Crystal	Symmetry	Case	Method	Remark	Result	lab value
rhombohedral KO3Pd2	No. 166	-1% biaxial strain in the (0001) plane	PET-OMat-S (machine-learned potential)	-	E_strain 1.672 meV per atom; direction-averaged in-plane stress σip (positive for tension) -1.559 GPa	-
monoclinic MoNbScV	No. 6	+1.5% uniaxial strain along [100]	PW91	-	density of states N(E) averaged over approximately EF ± 0.2 eV 1.301 states/eV per atom; ⟨vF⟩ 2.813 10⁵ m/s	-
L10 FePt	No. 123	+1.5% biaxial strain in the (001) plane, other dimensions held	MEAM (force field)	-	E_strain 9.331 meV per atom; direction-averaged in-plane stress σip (positive for tension) 7.164 GPa	-
WC-type MoN	-	+1.6% biaxial strain in the (0001) plane	DFT (LDA)	-	average volume per atom 10 A^3/atom	unstrained MoN (P63mc): volume = 10.01 Å³/atom (diffraction)
trigonal Al2AsBi	No. 156	-	DFT-PBE	-	B0 49 GPa	-
trigonal AlN2Nb	No. 164	+2.4% biaxial strain in the (0001) plane, other dimensions held	DFT (LDA)	-	density of states N(E) averaged over approximately EF ± 0.2 eV 0.282 states/eV per atom; ⟨vF⟩ 4.395 10⁵ m/s; E_strain 22.62 meV per atom; direction-averaged in-plane stress σip (positive for tension) 15.43 GPa	-
cubic Al3GaP4	No. 215	-	DFT-PBE	-	harmonic average of the effective mass of holes over crystal directions 0.312 m₀	-
perovskite CMgNi3	-	-	DFT (r2SCAN)	doubtful: it includes the strain energy of another functional's geometry	heat of formation -0.1 eV/atom	-
tetragonal FeMnNi6	No. 123	+1.2% biaxial strain in the (001) plane	DFT-PBE	-	average volume per atom 11 A^3/atom	-
monoclinic GeN2OSi	No. 4	-0.75% biaxial strain in the (010) plane	DFT-PBEsol	-	average volume per atom 13 A^3/atom	-
cubic Al2O4Zn	No. 227	on the lattice of CdAl2O4	MACE-MPA-0 (machine-learned potential)	-	lowest q = 0 optical phonon frequency ν_opt (minus sign if imaginary) 159.1 cm-1	-
orthorhombic CHfV	No. 62	-	MACE-MPA-0 (machine-learned potential)	-	B0 139 GPa	-
orthorhombic NO2YZr	No. 51	-	DFT-PBEsol	-	harmonic average of the effective mass of holes over crystal directions 0.490 m₀	-
V4HfCN4	R3m	-	DFT-PBE	doubtful: it includes the strain energy of another functional's geometry	heat of formation -1.1 eV/atom	-
rhombohedral AgLiO6Ta2	No. 146	-1.5% biaxial strain in the (0001) plane	DFT-PBE	doubtful	harmonic average of the effective mass of holes over crystal directions 1.751 m₀	-
trigonal GeMgN2	No. 156	+0.8% uniaxial strain along [0001]	DFT-PBE	-	average volume per atom 12 A^3/atom	-
tetragonal NbRu2Ta	No. 123	-	DFT-PBE	-	average volume per atom 16 A^3/atom	-
KLaSn2O6	Pmm2	-	DFT-PBEsol	doubtful	harmonic average of the effective mass of holes over crystal directions 1.958 m₀	-
rhombohedral CNNbTa	No. 160	-	DFT (LDA)	-	a-axis length 3.111 Å; lattice parameter c 15.29 Å; ρ 11.65 g/cc; mean nearest-neighbor separation 2.171 Å	-
cristobalite-type BPO4	I-4	-	DFT-PBE	doubtful	harmonic average of the effective mass of holes over crystal directions 3.858 m₀	-
rhombohedral AlInO3	No. 167	-	DFT (r2SCAN)	-	harmonic average of the effective mass of holes over crystal directions 5.652 m₀; G_VRH 79.55 GPa; Hill-averaged Young's modulus 211.4 GPa; C11 347.0 GPa; C12 245.2 GPa	-
GeBiInTe4	I-4m2	-	DFT (r2SCAN)	doubtful	density of states N(E) averaged over approximately EF ± 0.2 eV 0.233 states/eV per atom	-
3C-CSi	No. 216	-	DFT (LDA)	-	theoretical minimum direct band gap 4.600 eV	smallest direct gap = 6.0 eV (3C, 298 K)
orthorhombic AlGaNP	No. 25	-1% biaxial strain in the (001) plane	AM05	-	theoretical band gap 0.0 eV	-